rubidium sodium lanthanum iodide RbNa2LaI6 [R3]; DFT (r2SCAN); total (electronic + ionic) dielectric constant: 6.5
CuAlSTe [Cc], (001) biaxial strain, ε_∥ = +3%, ε_⊥ = 0; DFT (PBEsol) (remark: doubtful); total (electronic + ionic) dielectric constant: 11.3
scandia [C2/m]; DFT (r2SCAN); total (electronic + ionic) dielectric constant: 18.8; vs experiment: Sc2O3 (Ia-3): static permittivity = 14
Li3TaSe2Te2 [Cmm2], under uniaxial strain of -0.75% in the [010] direction; DFT (r2SCAN); total (electronic + ionic) dielectric constant: 4.5
actinium zinc vanadium nitride AcZn2VN4 [I-42m], under uniaxial strain of +1% in the [001] direction; DFT (PBEsol); total (electronic + ionic) dielectric constant: 22.9
CaCdSn2P4 [I-4]; DFT (r2SCAN) (remark: doubtful); total (electronic + ionic) dielectric constant: 12.2
Cs3F2I [P-3m1]; DFT (PBEsol); total (electronic + ionic) dielectric constant: 9.5
cesium lutetium selenide CsLuSe2 [P6_3/mmc], cell parameters taken from CsLuS2; DFT (r2SCAN); total (electronic + ionic) dielectric constant: 10.3